## rhombohedral BiO₆Sc₂Ti (space group No. 155)
PBE results
calculated density: 5.702 g/cm3
average nearest-neighbor distance ⟨d_NN⟩: 2.011 Å
lattice parameter a: 5.618 Å
c lattice constant: 14.15 Å
average nearest-neighbor distance at the 3-coordinate Bi site: 2.293 Å

## BaSn3O4 (space group Cm)
rev-vdW-DF2 results
average volume per atom: 18.5 A^3/atom

## rhombohedral Ni₂PtRu (space group No. 166)
PET-OMat-S (machine-learned potential) results
remark: without LO-TO splitting
highest-frequency Γ mode without LO–TO splitting: 264 cm⁻¹

## trigonal Ga₃In₂N₉Sc₃Y (space group No. 157), -3% uniaxial strain parallel to [1-100]
PET-MAD-S 1.6 (machine-learned potential) results
average volume per atom: 11.2 A^3/atom

## tetragonal AlN₂Y (space group No. 141)
PET-OMat-S (machine-learned potential) results
lowest ω_opt(Γ) (< 0 if imaginary): -290.0 cm⁻¹

## orthorhombic AlAuSSe (space group No. 25)
PET-OMat-S (machine-learned potential) results
remark: doubtful: it includes the strain energy of another functional's geometry
heat of formation: -0.29 eV atom⁻¹

## trigonal Cl₃CuIn₂ (space group No. 164), at the lattice parameters of Li₂CuCl₃
PBEsol results
average nearest-neighbor distance ⟨d_NN⟩: 2.484 Å
average nearest-neighbor distance at the 6-coordinate In site: 2.659 Å

## Te2Ta2Se9 (space group Fdd2)
PBEsol results
average volume per atom: 26.6 A^3/atom

## orthorhombic GeO₈Zr₃ (space group No. 47)
rigid-ion Morse (force field) results
lowest ω_opt(Γ) (< 0 if imaginary): -28.43 cm⁻¹

## tetragonal O₂Ru (space group No. 136), under 3 GPa pressure
PET-OMAD-S (machine-learned potential) results
average volume per atom: 10.2 A^3/atom
experiment: O2Ru (P42/mnm) at ambient pressure: volume 10.45 Å³/atom (diffraction)

## B11 AgTi (space group No. 129)
PBEsol results
density of states N(E) averaged over approximately E_F ± 0.2 eV: 0.578 states/eV per atom

## rhombohedral CoCu₂Ni₂ (space group No. 166)
r²SCAN results
remark: doubtful: it includes the strain energy of another functional's geometry
heat of formation: 0.02 eV atom⁻¹

## rhombohedral CoMgO₃ (space group No. 148)
PBE results
G_VRH: 82.53 GPa
Young's modulus E in the Hill approximation: 212.8 GPa
C11: 305.5 GPa
C12: 135.6 GPa
C13: 98.23 GPa
C33: 252.7 GPa

## cubic As₄La₃Pd₃ (space group No. 220)
MACE-MPA-0 (machine-learned potential) results
lowest ω_opt(Γ) (< 0 if imaginary): 26.23 cm⁻¹

## NiSi2 (space group Fm-3m), -1% biaxial strain in the (111) plane
GFN1-xTB (tight binding) results
E(ε) − E(0): 0.959 meV atom⁻¹
average in-plane stress (tensile positive): -0.786 GPa

## rutile-type O₂Zr (space group No. 136), +1% isotropic strain within the (001) plane
PBE results
calculated direct band gap: 3.629 eV
experiment: unstrained O2Zr (monoclinic, P21/c): smallest direct gap 5.3 eV (electron energy loss spectroscopy)

## Na2NbBiO6 (space group R3)
MACE-MPA-0 (machine-learned potential) results
average volume per atom: 14.2 A^3/atom

## orthorhombic Pt₂Si₃V (space group No. 26), -1.2% isotropic strain within the (001) plane
PBEsol results
average volume per atom: 13.9 A^3/atom

## hexagonal CrN (space group No. 194), at the lattice parameters of WN
PET-OMat-S (machine-learned potential) results
remark: without LO-TO splitting
highest-frequency Γ mode without LO–TO splitting: 305 cm⁻¹
experiment: CrN (Fm-3m): highest zone-centre phonon 403 cm⁻¹ (film, 300 K, far-infrared ellipsometry)

## monoclinic AsIn₃P₂ (space group No. 8), Cm atomic arrangement with 50% mixed pairs
GFN1-xTB (tight binding) results
average volume per atom: 27.1 A^3/atom

## orthorhombic BaCoO₃Sr (space group No. 44), under 3 GPa pressure
PBE results
density of states N(E) averaged over approximately E_F ± 0.2 eV: 0.699 states/eV per atom
degree of spin polarisation around E_F: -83.21 %
largest local spin magnetic moment μ_spin: 1.311 Bohr magnetons

## AlGaN2 (space group P3m1), on the lattice of AlInN2
GW (G0W0 from PBE) results
calculated VBM–CBM gap: 2.55 eV

## trigonal ordered W₀.₂₅Mo₀.₇₅N (space group No. 164)
PBE results
heat of formation: -0.35 eV atom⁻¹

## rhombohedral CNNb₂ (space group No. 166), -2.25% isotropic strain within the (0001) plane
PBEsol results
density of states N(E) averaged over approximately E_F ± 0.4 eV: 0.408 states/eV per atom
average in-plane stress (tensile positive): -12.45 GPa

## tetragonal GaMn₃N (space group No. 123), +3% biaxial strain parallel to (001), zero out-of-plane strain
PBEsol results
remark: not the ground state
longest Ga bond length in the first coordination shell: 2.728 Å

## Mo3ReS5Se3 (space group P3m1), +1.6% biaxial strain in the (0001) plane
PBE results
total magnetic moment per atom: 0.04 μ_B/atom

## trigonal As₂O₆Sr (space group No. 162)
PBE results
electron effective mass: 0.45 m_e

## trigonal ordered Ge₀.₅Si₀.₅C (space group No. 156), P3m1 atomic arrangement with 12% mixed pairs
PBEsol results
calculated density: 4.630 g/cm3
average nearest-neighbor distance ⟨d_NN⟩: 1.920 Å
lattice parameter a: 3.159 Å
c lattice constant: 20.70 Å

## cubic Cr₂FeO₄ (space group No. 227), +1% uniaxial strain parallel to [110]
PBEsol results
largest local spin magnetic moment μ_spin: 3.019 Bohr magnetons
E(ε) − E(0): 0.619 meV atom⁻¹
axial stress under uniaxial loading (tensile positive): 1.960 GPa

## monoclinic Ag₂MnO₄Sn (space group No. 7)
r²SCAN results
largest local spin magnetic moment μ_spin: 4.420 Bohr magnetons

## rock-salt HRb (space group No. 225), +1.5% isotropic strain within the (001) plane
r²SCAN results
remark: doubtful: the differences between the cells may be largely numerical noise or rounding
electron effective mass: 0.48 m_e

## cubic MgO₂ (space group No. 205), +0.5% isotropic strain within the (110) plane
HSE06@PBE results
calculated direct band gap: 6.656 eV
experiment: MgO2 (Pa-3): optical gap 4.41 eV (nanostructure, UV-Vis absorption)